First-principles data

[r²SCAN+D3(BJ)] Ti4S5Te3 (P3m1): lowest zone-centre optic mode frequency (negative when imaginary) = 16.21 cm-1
[GGA-PBEsol] tetragonal lutetium tantalum oxide LuTaO4 (I4_1/a), in the LuVO4 lattice: lowest zone-centre optic mode frequency (negative when imaginary) = 56.80 cm-1, one-third of the trace of the high-frequency dielectric tensor = 4.878, zero-frequency electronic refractive index (directional average) = 2.209, birefringence (ne − no) = -0.016; vs experiment: unstrained LuTaO4 (M'-type fergusonite, P2/a, P2/c): electronic permittivity = 4.18 (ceramic, 300 K, infrared reflectivity fit)